formula, symmetry, case, measured, theory, remark, result
C7H6N2S8, No. 5, -, -, DFT-LDA, "doubtful: a missing or small moment may come from starting with too little spin, or none", density of states within about 0.4 eV of the Fermi level 0.126 states/eV per atom
V8Ge, I4/mmm, -, -, SevenNet-0 (machine-learned potential), -, shear modulus (Hill average) 33.35 GPa; Young's modulus (Hill average) 94.43 GPa; elastic constant C11 274.6 GPa; elastic constant C12 154.4 GPa; elastic constant C13 146.3 GPa; elastic constant C33 244.8 GPa
HgPb5Se3Te3, No. 156, -, -, HSE, -, volume 31.1 Å³ per atom
Sc4Te3Se, No. 65, -, -, GGA-PBEsol, -, density of states within about 0.2 eV of the Fermi level 0.607 states/eV per atom
Sn4Ir3, No. 12, "ε_[100] = -2.4%, uniaxial", -, GGA-PBEsol, -, longest distance from Sn to its first shell of neighbours 2.982 Å; mean transverse strain 0.768 %
TaNb, Pmm2, -, "TaNb (alloy, Im-3m): Debye temperature 260 K (calorimetric, low-temperature specific heat)", r²SCAN, -, elastic Debye temperature 245.1 K
fcc Ar, Fm-3m, at 4 GPa, "Ar (solid, Fm-3m) at ambient pressure: density 1.636 g/cm³ (solid near melting point)", r²SCAN+D3(BJ), -, density 2.556 g/cm³
UNaK2Cl6, No. 225, -, -, HSE, -, magnetic moment 0.30 μB per atom
Ca3SiO, No. 74, "ε_[010] = +0.5%, uniaxial", -, r²SCAN, -, "energy relative to the unstrained cell 0.164 meV/atom; uniaxial stress, positive in tension 0.613 GPa"
MoAlGe, I4mm, -, -, r²SCAN, -, density 7.208 g/cm³; mean distance to the nearest neighbour 2.679 Å; lattice constant a 3.264 Å; lattice constant c 8.458 Å; mean distance from the Mo site to its 14 nearest neighbours 2.877 Å
CaSe, No. 194, -, -, PET-OMat-S (machine-learned potential), -, volume 26.9 Å³ per atom
C6H6N2OTe2, No. 4, -, -, rVV10, -, bulk modulus 17 GPa
Sr3Ga3Ge2TaO14, No. 150, (0001)-plane biaxial strain: +1%, -, GGA-PBEsol, -, volume 13.6 Å³ per atom
In2CaSb, No. 123, at a pressure of 4.5 GPa, -, r²SCAN+rVV10+SOC, -, density of states within about 0.2 eV of the Fermi level 0.399 states/eV per atom
Cd2Pb2S3Se, No. 160, -, -, GW (G0W0 from r²SCAN), -, computed band gap 1.24 eV
Sn2Pd2Nd, No. 139, -3% axial strain along [100] at fixed cross-section, -, HSEsol, -, magnetic moment 0.62 μB per atom
Au8InSn2, C2/m, -2.25% biaxial strain in the (001) plane, -, DFT-LDA, -, density of states within about 0.4 eV of the Fermi level 0.335 states/eV per atom
NbSn2Al3Ca3O14, No. 150, -, -, revTPSS, -, formation energy -2.57 eV per atom
AuCu2In2, I4mm, -, -, r²SCAN, -, volume 17.8 Å³ per atom
MoP2, No. 36, -, -, r²SCAN, -, density of states within about 0.2 eV of the Fermi level 0.160 states/eV per atom; shear modulus (Hill average) 135.7 GPa; Young's modulus (Hill average) 325.9 GPa; energy relative to the C2/m structure -35.26 meV/atom; Poisson's ratio (Hill average) 0.201; longitudinal speed of sound in a polycrystal 7.825 km/s
FeNi2Nb, No. 123, -, -, HSE, -, magnetic moment 0.54 μB per atom
SmRh3B, Pm-3m, -, -, GGA-PBEsol, -, formation energy -0.56 eV per atom
InAg2SbSe4, No. 39, -, -, r²SCAN, -, electron effective mass 0.44 electron masses
Ru5Si3, No. 65, using the Co5Si3 cell parameters, -, r²SCAN, -, mean distance to the nearest neighbour 2.344 Å; mean distance from the Ru site to its first shell of neighbours 2.468 Å
V4GaIn3O16, No. 5, -, -, HSE, -, volume 10.6 Å³ per atom
ZrAl4GeS10, No. 38, -, -, SevenNet-0 (machine-learned potential), -, bulk modulus 71 GPa
TaKO2, No. 160, -, -, TASK, -, hole mass (harmonic mean over directions) 0.613 m_e
Fe4VHf3, No. 123, -, -, GGA-PBEsol, -, lattice constant a 3.031 Å; lattice constant c 12.16 Å; density 12.04 g/cm³; mean distance to the nearest neighbour 2.605 Å
VNb4B6, No. 65, -, -, PET-MAD-S 1.6 (machine-learned potential), -, volume 10.5 Å³ per atom
CsCl-type AlFe, -, -, -, r²SCAN+SOC, -, magnetic moment 0.40 μB per atom
HgCd3Se4, No. 6, (100)-plane biaxial strain: -1.2%, -, r²SCAN, -, computed smallest direct gap 0.551 eV
orthorhombic perovskite ScYO3, -, "ε_[001] = -3%, uniaxial", -, evGW0@r²SCAN, -, onset of strong absorption (10 per μm) 7.526 eV; reflectance at 589 nm 10.32 %; refractive index at 589 nm 1.946; extinction coefficient at 589 nm 0.000; refractive index at 193 nm 2.303; extinction coefficient at 193 nm 0.000